Computed values

With DFT (LDA), we obtain for barium sulfate (BaSO4) (P6222, No. 180) (compare: structure) a volume in LDA of 18.37 Å³ per atom and a formation energy in LDA of -2.545 eV per atom. In the lab, BaSO4 (Pnma) shows a volume of 14.44 Å³/atom (293 K, diffraction) and a formation enthalpy of -1465 kJ/mol, or -2.531 eV/atom (298.15 K).
With DFT (LDA), we obtain for the Sr-Ni-Pt compound Sr3NiPt5 (P-3m1, No. 164) (compare: mixture) a volume in LDA of 18.34 Å³ per atom and a formation energy in LDA of -0.783 eV per atom.